Zn2TeSe (space group P-4m2) | revPBE (remark: doubtful: it includes the strain energy of another functional's geometry) | energy of mixing from ZnSe and ZnTe in the F-43m structure 25.57 meV/atom
tetragonal Al1 N2 Sc1 (space group #123), +1.2% [110] uniaxial strain | PBE | volume 10.3 Å³ per atom
Al3Ag (space group P4/mmm), on the lattice of Ru3Ag | MACE-MPA-0 (machine-learned potential) | elastic constant C44 33.42 GPa | Poisson's ratio (Hill average) 0.390 | longitudinal speed of sound in a polycrystal 6.535 km/s | transverse speed of sound in a polycrystal 2.771 km/s | elastic Debye temperature 379.8 K
NbMo3 (space group Cmmm) | r²SCAN (remark: without LO-TO splitting) | highest zone-center phonon 259 cm⁻¹
K2Te (space group Fm-3m) | PBEsol (remark: without LO-TO splitting) | highest zone-center phonon 112 cm⁻¹
tetragonal In1 N2 Sc1 (space group #123) | GW (G0W0 from PBE) | calculated band gap 0.93 eV
Al2PSb (space group R3m), on the lattice of Al2PAs | PBEsol | density of states within about 0.2 eV of the Fermi level 0.046 states/eV per atom
hexagonal Cu1 La1 Si1 (space group #194) | LDA (remark: doubtful) | density of states within about 0.2 eV of the Fermi level 0.468 states/eV per atom
tetragonal Al2 B1 N3 (space group #119) | HSE06@PBE | calculated band gap 4.31 eV
Al1 N1, (0001)-plane biaxial strain: +0.5% | PBEsol | lattice constant a 3.130 Å | lattice constant c 4.974 Å | density 3.225 g/cm³ | mean distance to the nearest neighbour 1.898 Å | shortest distance from N to its first shell of neighbours 1.898 Å | longest distance from N to its first shell of neighbours 1.906 Å; vs measured: unstrained Al1 N1 (P63mc): density = 3.3 g/cm³ (ceramic, 99% purity); unstrained Al1 N1 (wurtzite, P63mc): a = 3.111, c = 4.978 Å (298 K)
tetragonal Co1 Ru1 Si2 (space group #123) | PBEsol | elastic Debye temperature 500.2 K
trigonal Ga1 In1 P2 (space group #156) | PET-OMAD-S (machine-learned potential) (remark: without LO-TO splitting) | highest zone-center phonon 346 cm⁻¹; vs measured: Ga1 In1 P2 (alloy, F-43m): highest zone-centre phonon = 372 cm⁻¹ (infrared transmission)